{"formula": "BaSrPb₂Se₄", "sg": "P2/m", "xc": "DFT-PBEsol", "polycrystalline transverse sound velocity [km s⁻¹]": 1.989, "θD from the mean sound velocity [K]": 210.8}
{"formula": "Hf3TiC2Te2", "sg": "P-3m1", "xc": "SevenNet-l3i5 (machine-learned potential)", "compression modulus [GPa]": 148}
{"formula": "RuNi₃GeSi₃", "sg": "R3", "xc": "DFT-PBEsol", "heat of formation [eV per atom]": -0.53}
{"formula": "Ti₄O₅", "sg": "I4/m", "case": "[001] axis strained uniaxially by +3%", "xc": "GFN1-xTB (tight binding)", "cell volume per atom [Å3/atom]": 10.0}
{"formula": "aluminium nitride (AlN)", "sg": "Fm3̄m", "case": "-3% uniaxial deformation along [110], cell otherwise fixed", "xc": "DFT-PBEsol", "calculated bandgap [eV]": 4.34, "observed": "unstrained AlN (hexagonal, P63mc): band gap = 5.9 eV (293 K)"}
{"formula": "Mo₃AsP₂", "sg": "R32", "case": "58% unlike-species pairs, R32 ordering", "xc": "DFT-PBEsol", "heat of formation [eV per atom]": -0.60}
{"formula": "Sc2Rh4TlAl", "sg": "P4/mmm", "xc": "HSEsol", "calculated bandgap [eV]": 0.00}
{"formula": "ordered Hg₀.₅Zn₀.₅Se", "sg": "Cm", "xc": "HSE12", "calculated direct band gap [eV]": 1.047}
{"formula": "MnPd4Pt", "sg": "C2/m", "xc": "PBEsol+DMFT", "largest persistent d-electron local moment in the paramagnet [μ_B]": 4.080, "max. instantaneous d moment [μ_B]": 4.159}
{"formula": "UCoGa5", "sg": "P4/mmm", "case": "+1% biaxial strain in the (001) plane", "xc": "DFT-r2SCAN", "unit cell dimension a [angstrom]": 4.244, "c-axis lattice parameter [angstrom]": 6.583, "ρ [g/cm³]": 9.041, "average nearest-neighbor distance [angstrom]": 2.604, "minimum distance from Co to its nearest neighbors [angstrom]": 2.473, "first-shell Co bond distance (max.) [angstrom]": 2.473, "observed": "unstrained UCoGa5 (P4/mmm): a = 4.236, c = 6.728 Å; unstrained UCoGa5 (HoGa5Co type, P4/mmm): density = 8.88 g/cm³ (single crystal, X-ray density, X-ray diffraction)"}
{"formula": "RuIrO₄", "sg": "Cmmm", "case": "[010] axis strained uniaxially by +1%", "xc": "DFT-r2SCAN", "unit cell dimension a [angstrom]": 6.413, "unit cell dimension b [angstrom]": 6.359, "c-axis lattice parameter [angstrom]": 3.137, "ρ [g/cm³]": 9.275, "average nearest-neighbor distance [angstrom]": 1.960, "minimum distance from Ru to its nearest neighbors [angstrom]": 1.955}
{"formula": "wurtzite zinc telluride", "case": "(112̄0)-plane biaxial strain: +3%", "xc": "DFT-HSE06", "unit cell dimension a [angstrom]": 4.412, "c-axis lattice parameter [angstrom]": 7.342, "ρ [g/cm³]": 5.311, "average nearest-neighbor distance [angstrom]": 2.679, "minimum distance from Te to its nearest neighbors [angstrom]": 2.679, "first-shell Te bond distance (max.) [angstrom]": 2.724, "observed": "unstrained ZnTe (F-43m): density = 5.636 g/cm³ (300 K); unstrained ZnTe (hexagonal high-temperature form, P63mc): a = 4.31, c = 7.09 Å (high-temperature form, above 430 C)"}
{"formula": "Nb2Au4Cd3", "sg": "P-3m1", "xc": "DFT-r2SCAN", "cell volume per atom [Å3/atom]": 18.5}
{"formula": "Ga5AlAs4Sb2", "sg": "P3m1", "case": "+2.4% biaxial strain in the (0001) plane", "xc": "DFT-PBEsol", "E_strain [meV per atom]": 11.64, "⟨σ∥⟩ (tension positive) [GPa]": 3.133}
{"formula": "Ta₄Mo₃Ir", "sg": "Pmmm", "xc": "PET-MAD-S 1.6 (machine-learned potential)", "remark": "without LO-TO splitting", "top zone-centre optical mode [1/cm]": 239}
{"formula": "MgZn₃Se₂Te₂", "sg": "Cmm2", "xc": "DFT-PBEsol", "hole effective mass mh* harmonically averaged over directions [m_0]": 0.239, "median energy of optical excitations [eV]": 4.779}
{"formula": "NbPt3", "sg": "Pm-3m", "xc": "DFT-HSE06", "remark": "without LO-TO splitting", "top zone-centre optical mode [1/cm]": 168}
{"formula": "HfV6Mn2", "sg": "C2/m", "xc": "DFT-r2SCAN", "ρ [g/cm³]": 8.178, "average nearest-neighbor distance [angstrom]": 2.494, "unit cell dimension a [angstrom]": 9.634, "unit cell dimension b [angstrom]": 2.950, "c-axis lattice parameter [angstrom]": 9.090, "interaxial angle β in the conventional cell [deg]": 111.0}
{"formula": "HfRh₆Ga", "sg": "P4/mmm", "xc": "DFT-r2SCAN", "cell volume per atom [Å3/atom]": 14.4}
{"formula": "MgCdPbHgSe4", "sg": "I-4", "case": "at 4.5 GPa", "xc": "GLLB-SC", "calculated bandgap [eV]": 1.83}
{"formula": "C16H12N2O8PtS4", "sg": "P-1", "case": "at 2 GPa", "xc": "DFT (LDA)", "effective mass of electrons [m_0]": 1.11}
{"formula": "sodium lanthanum titanate (NaLaTi₂O₆)", "sg": "P4/mmm", "case": "cell parameters taken from NaLaZr₂O₆", "xc": "DFT-r2SCAN", "average nearest-neighbor distance [angstrom]": 2.214, "⟨dNN⟩ (Ti site, 6-fold coordination) [angstrom]": 2.067}
{"formula": "MgCu₂SiSe₄", "sg": "I4̄2m", "xc": "DFT-PBEsol", "unit cell dimension a [angstrom]": 5.675, "c-axis lattice parameter [angstrom]": 10.78, "ρ [g/cm³]": 4.741, "average nearest-neighbor distance [angstrom]": 2.365, "observed": "MgCu2SiSe4 (phase not stated): density = 4.676 g/cm³ (single crystal, orthorhombic, calculated from X-ray cell)"}
{"formula": "Cs₄SrCaMg₂Bi₄", "sg": "P1", "xc": "DFT-PBEsol", "calculated bandgap [eV]": 0.74}
{"formula": "Ti₂Ge", "sg": "I4/mcm", "xc": "LDA (VWN)", "near-Fermi-level density of states (DOS, window half-width ≈ 0.2 eV) [states/eV per atom]": 0.560}
{"formula": "YLuO3", "sg": "R-3c", "xc": "DFT-PBEsol", "effective mass of electrons [m_0]": 0.46}
{"formula": "MnAu5", "sg": "Pmmn", "case": "spins ferromagnetic", "xc": "r²SCAN-L", "magnetic moment [μB per atom]": 0.73}
{"formula": "thallium(I) hexafluoroantimonate (TlSbF₆)", "sg": "R3̄m", "case": "initial structure: R3̄m", "xc": "DFT (LDA)", "cell volume per atom [Å3/atom]": 15.0}
{"formula": "In₆WO₁₂", "sg": "R3̄", "case": "(101̄0)-plane biaxial strain: +1.6%", "xc": "DFT-HSE06", "c-axis lattice parameter [angstrom]": 9.092, "ρ [g/cm³]": 7.445, "average nearest-neighbor distance [angstrom]": 2.020, "minimum distance from In to its nearest neighbors [angstrom]": 2.061, "first-shell In bond distance (max.) [angstrom]": 2.323, "strain perpendicular to the (101̄0) plane [%]": -1.675, "observed": "unstrained In6WO12 (rhombohedral, R-3): a = 9.48, c = 8.941 Å (powder, X-ray diffraction)"}
{"formula": "Nb₅Te₄", "sg": "I4/m", "case": "+3% uniaxial deformation along [001], cell otherwise fixed", "xc": "MS-B86bl", "remark": "doubtful: the average over energy may be far from the value at the Fermi level itself, and can even change the other way", "near-Fermi-level density of states (DOS, window half-width ≈ 0.2 eV) [states/eV per atom]": 0.621}
{"formula": "BaPb3", "sg": "R-3m", "xc": "DFT-PBEsol", "near-Fermi-level density of states (DOS, window half-width ≈ 0.4 eV) [states/eV per atom]": 0.512}
{"formula": "La₃Sn₄Ge₂", "sg": "C2/m", "xc": "MACE-MPA-0 (machine-learned potential)", "cell volume per atom [Å3/atom]": 28.1}